{"formula": "CoNiGe4", "sg": "R-3m, rhombohedral", "xc": "LDA", "K0 [GPa]": 134}
{"formula": "Ba2ZrPbO6", "sg": "P4/mmm, tetragonal", "case": "+2.4% (001) biaxial strain", "xc": "SevenNet-l3i5 (machine-learned potential)", "remark": "without LO-TO splitting", "highest optical phonon frequency at Γ [cm-1]": 665}
{"formula": "IrCu2", "sg": "P-3m1", "case": "-3% biaxial strain in the (0001) plane", "xc": "PBE", "average volume per atom [Å3/atom]": 12.6}
{"formula": "TaWCo6", "sg": "P-6m2, hexagonal", "case": "+2% (10-10) biaxial strain", "xc": "PBE", "magnetization M [Bohr magnetons per atom]": 0.28}
{"formula": "Pd2SbHg", "sg": "Fm-3m, cubic", "xc": "LDA", "lowest Γ-point phonon frequency excluding acoustic modes (imaginary reported as negative) [cm-1]": 101.5}
{"formula": "Ca4EuNi5", "sg": "P2_1/m, monoclinic", "xc": "PBE+U", "maximum local spin moment [μB]": 6.740}
{"formula": "Pb2LaTaO6", "sg": "Pmm2", "xc": "rev-vdW-DF2", "E_form [eV atom⁻¹]": -2.42}
{"formula": "Ni2Ge (dinickel germanide)", "sg": "P6_3/mmc, hexagonal", "case": "+2% (0001) biaxial strain", "xc": "PBE", "strain perpendicular to the (0001) plane [%]": -1.273}
{"formula": "NiPt", "sg": "R-3m, rhombohedral", "observed": "Ni0.5Pt0.5 (alloy, Fm-3m): ordered moment = 0.28 μB (for Ni, magnetic diffuse neutron scattering)", "xc": "PBEsol", "electronic DOS in a window of about ±0.2 eV centered on the Fermi energy [states/eV per atom]": 1.473, "average band velocity magnitude at EF [10⁵ m/s]": 3.345, "spin polarization P close to the Fermi level [%]": -63.98, "maximum local spin moment [μB]": 0.775}
{"formula": "PdS2 (palladium disulfide)", "sg": "Pa-3, cubic", "case": "lattice parameters set to PdSe2 values", "xc": "PBE", "⟨dNN⟩ [Å]": 2.268, "average of the 4 shortest interatomic distances from the S site [Å]": 2.522}
{"formula": "Ga4As3", "sg": "R-3m, rhombohedral", "xc": "PET-OMat-S (machine-learned potential)", "E_form [eV atom⁻¹]": -0.01}
{"formula": "ordered CuI0.25Cl0.75", "sg": "P-43m, cubic", "case": "-3% (111) biaxial strain", "xc": "optB88-vdW", "reciprocal of the direction-averaged inverse hole effective mass [m0]": 0.697, "strain energy per atom [meV/atom]": 7.867, "mean in-plane stress (negative in compression) [GPa]": -1.696}
{"formula": "In4AlN3As2", "sg": "R3m, rhombohedral", "xc": "LAK", "electronic DOS in a window of about ±0.2 eV centered on the Fermi energy [states/eV per atom]": 0.078}
{"formula": "Be2ZnF6", "sg": "C222, orthorhombic", "case": "+1.6% (001) biaxial strain", "xc": "r2SCAN", "average volume per atom [Å3/atom]": 15.0}
{"formula": "ordered Ga0.5Al0.5Bi", "sg": "P3m1, trigonal", "xc": "PET-OMat-S (machine-learned potential)", "average volume per atom [Å3/atom]": 33.8}
{"formula": "AuCu5Sn6", "sg": "P-3m1, trigonal", "case": "-0.75% [0001] uniaxial strain", "xc": "r2SCAN", "average volume per atom [Å3/atom]": 19.3}